Calculated properties

K4Zr5O12 (space group P-3m1); r²SCAN+rVV10; bulk elastic modulus: 143 GPa
LiNi3AlO5(40-1) surface (space group Cm); r²SCAN+U; γ_surf: 1.12 J/m2
YMn2Ga5 (space group I4/mmm); DFT (r2SCAN); volume: 16.7 Å³/atom
Mg2ZnAs2 (space group P3m1), interstitial H; r²SCAN, against HSE06's band edges; donor depth below Ec: 0.48 eV; depth of the defect's deepest level from the nearer band edge: 0.48 eV; acceptor transition level relative to the valence band maximum: 0.65 eV; E_f(H_i⁺, EF = E_VBM): 1.28 eV
Ag2InGaTe4 (space group I-4); hybrid DFT (HSE06); computed smallest direct gap: 1.12 eV [experiment: AgGa0.5In0.5Te2 (alloy, I-42d): band gap 1.14 eV (film, optical absorption)]
infinite-layer CaCuO2; r²SCAN+rVV10; bulk elastic modulus: 141 GPa [experiment: bulk modulus 96 GPa]
AlAsO3 (space group R-3); r²SCAN+rVV10; magnetization M: 0.00 μB/atom
Ba4Cu2Si21 (space group Ama2); DFT (r2SCAN); crystal density: 3.80 g/cm³; decomposition energy (negative if stable): -5 meV per atom; E_coh: 4.46 eV/atom; density of states at the Fermi level: 0.17 per eV per atom